Task: estimate the LDA result for hexagonal Ti6GaSi in P-6m2.
Answer: 589 nm reflectivity 58.72 %, optical constant n at 589 nm 3.542, Im(ñ) at 589 nm 3.701, optical constant n at 193 nm 1.808 and Im(ñ) at 193 nm 2.401

Task: estimate the vdW-DF3-opt2 result for trigonal TlCaSbBr6 in P312.
Answer: ΔEf -1.4 eV per atom

Q: What does PBEsol give for C13H11Br2N2Sb in Cm (at 8 GPa)?
A: The volume per atom is 9 Å3/atom.
Measurements on C13H11Br2N2Sb (Cm) at ambient pressure find a volume of 12.23 Å³/atom (120 K, diffraction).

Q: What does HSE06 give for rhombohedral HfCoNiSi3 in R3m (+1.5% biaxial strain parallel to (0001), zero out-of-plane strain)?
A: The density of states N(E) averaged over approximately EF ± 0.2 eV is 0.240 states/eV per atom.

Q: What does rev-vdW-DF2 give for trigonal AlSnTe3 in P-31m (at the lattice parameters of AlGeTe3) (remark: doubtful: the gap is so narrow that the bands may be inverted)?
A: The harmonic average of the effective mass of holes over crystal directions is 0.405 m₀.

Task: estimate the HSE06 result for monoclinic Na6H4ClF in C2/m.
Answer: calculated direct band gap 4.981 eV

Task: estimate the MS-PBEl result for Ti2GaC MAX phase in P63/mmc (+1.2% uniaxial strain along [0001]).
Answer: density of states N(E) averaged over approximately EF ± 0.2 eV 0.333 states/eV per atom, E_strained − E_unstrained 1.583 meV/atom and applied uniaxial stress (σ > 0 for tension) 2.600 GPa

Q: What does PBEsol give for rhombohedral Hf6GaN in R-3?
A: The ΔEf is -0.6 eV per atom.

Q: What does PBEsol give for Cr2Ga in I4/mcm?
A: The volume per atom is 13 Å3/atom.

Task: estimate the AM05 result for FePtO4 in Imm2.
Answer: density of states N(E) averaged over approximately EF ± 0.4 eV 0.509 states/eV per atom and max. atomic spin moment ms 1.349 Bohr magnetons

Q: What does PBEsol give for monoclinic Zn2Pb2GeO8 in C2/m?
A: The calculated energy gap is 0.4 eV.

Q: What does BLYP give for tetragonal ScHgIn2 in P4/mmm?
A: The density of states N(E) averaged over approximately EF ± 0.2 eV is 0.404 states/eV per atom and the average band velocity magnitude at EF is 7.131 10⁵ m/s.